Calculated properties

wurtzite CdS (P63mc), -1.5% uniaxial strain along [1-100]
functional: Stillinger-Weber (force field)
remark: without LO-TO splitting
top optical phonon: 387 cm⁻¹
expt.: CdS (F-43m): highest zone-centre phonon = 246 cm⁻¹ (film, 4.1 nm, 100 K, in situ resonant Raman)

Ge7 Si1 (No. 115), under uniaxial strain of -1% in the [110] direction
functional: Tersoff (force field)
remark: without LO-TO splitting
top optical phonon: 434 cm⁻¹

NaSrRhF6 (P312)
functional: HISS
remark: without LO-TO splitting
top optical phonon: 566 cm⁻¹

Bi3 S3 Te2 (No. 139)
functional: r2SCAN+D3(BJ)
remark: without LO-TO splitting
top optical phonon: 444 cm⁻¹

Pb2 Se4 Te1 Zn3 (No. 160)
functional: DFT (PBEsol)
remark: without LO-TO splitting
top optical phonon: 210 cm⁻¹

Ba1 F6 V2 (No. 162)
functional: r2SCAN meta-GGA
remark: not the ground state; without LO-TO splitting
top optical phonon: 434 cm⁻¹

antimony phosphate (No. 63)
functional: DFT (PBEsol)
remark: without LO-TO splitting
top optical phonon: 1026 cm⁻¹
expt.: SbPO4 (monoclinic layered, P21/m): highest zone-centre phonon = 1053 cm⁻¹ (powder, 300 K, Raman scattering)

F6 Nb1 Zn1 (No. 149), at 10 GPa
functional: DFT (PBEsol)
remark: without LO-TO splitting
top optical phonon: 639 cm⁻¹

C2 Nb1 Si1 (No. 160)
functional: PET-OMAD-S (machine-learned potential)
remark: without LO-TO splitting
top optical phonon: 720 cm⁻¹

Lu2CuAl3 (P3m1)
functional: DFT (PBEsol)
remark: without LO-TO splitting
top optical phonon: 382 cm⁻¹

As1 Ge1 Hg1 P1 (No. 24)
functional: PET-OMAD-S (machine-learned potential)
remark: without LO-TO splitting
top optical phonon: 343 cm⁻¹

C54 TiGe2 (Fddd), +1% biaxial strain in the (001) plane
functional: HSE03
remark: without LO-TO splitting
top optical phonon: 317 cm⁻¹

In3 Pd3 Pt3 Sc2 Zr1 (No. 44), biaxially strained by -2% in the (100) plane
functional: DFT (PBEsol)
remark: without LO-TO splitting
top optical phonon: 241 cm⁻¹

Si3 Sn1 (No. 42)
functional: DFT (PBEsol)
remark: without LO-TO splitting
top optical phonon: 474 cm⁻¹

As1 Ca2 Pd3 (No. 166)
functional: HSE06 hybrid DFT
remark: without LO-TO splitting
top optical phonon: 224 cm⁻¹

C6 Mo1 Nb2 Ta1 Ti2 (No. 5), biaxially strained by -1% in the (001) plane
functional: r2SCAN meta-GGA
remark: without LO-TO splitting
top optical phonon: 725 cm⁻¹

Al6P2AsSb3 (P3m1)
functional: r2SCAN meta-GGA
remark: without LO-TO splitting
top optical phonon: 440 cm⁻¹

B2 Ga1 P3 (No. 156), at 4 GPa
functional: r2SCAN meta-GGA
remark: without LO-TO splitting
top optical phonon: 787 cm⁻¹

Co2 Hf1 Si2 (No. 139), biaxially strained by -2% in the (110) plane
functional: HSE06 hybrid DFT
remark: without LO-TO splitting
top optical phonon: 572 cm⁻¹

C2 Hf4 P1 Sb1 (No. 187)
functional: DFT (PBEsol)
remark: without LO-TO splitting
top optical phonon: 557 cm⁻¹

TiZnIn2 (P4/mmm)
functional: HSE06 hybrid DFT
remark: doubtful: differences from other cells or methods may come from unequal k-meshes, smearings or other settings; without LO-TO splitting
top optical phonon: 239 cm⁻¹

Bi1 Sb1 Se3 (No. 160), at 3 GPa
functional: PET-OMat-S+D3(BJ) (machine-learned potential)
remark: without LO-TO splitting
top optical phonon: 209 cm⁻¹

O3 Ru1 Ti1 (No. 148)
functional: HSE06 hybrid DFT
remark: without LO-TO splitting
top optical phonon: 639 cm⁻¹

TiCrNiAl (F-43m), +1.2% uniaxial strain along [001]
functional: MACE-MPA-0 (machine-learned potential)
remark: without LO-TO splitting
top optical phonon: 300 cm⁻¹

ε-indium monoselenide, under uniaxial strain of +1% in the [11-20] direction
functional: rVV10
remark: without LO-TO splitting
top optical phonon: 210 cm⁻¹
expt.: unstrained InSe (P-6m2): highest zone-centre phonon = 226 cm⁻¹ (Raman scattering)

antimony selenobromide (No. 156)
functional: rev-vdW-DF2
remark: without LO-TO splitting
top optical phonon: 208 cm⁻¹

Cs2 Mg2 P1 Sb1 (No. 99)
functional: r2SCAN meta-GGA
remark: without LO-TO splitting
top optical phonon: 294 cm⁻¹

ZrPdSn (F-43m), +2% biaxial strain in the (111) plane
functional: PET-MAD-S 1.6 (machine-learned potential)
remark: without LO-TO splitting
top optical phonon: 199 cm⁻¹

Al2 B1 In1 P4 (No. 38)
functional: r2SCAN meta-GGA
remark: without LO-TO splitting
top optical phonon: 587 cm⁻¹

Bi4Se2S (R-3m), at 1.5 GPa
functional: rVV10
remark: without LO-TO splitting
top optical phonon: 204 cm⁻¹

C7 Ge3 Si4 (No. 160)
functional: r2SCAN meta-GGA
remark: without LO-TO splitting
top optical phonon: 922 cm⁻¹

Au2 Cu1 Ni1 Sn2 (No. 71), under uniaxial strain of +1.5% in the [001] direction
functional: r2SCAN meta-GGA
remark: without LO-TO splitting
top optical phonon: 183 cm⁻¹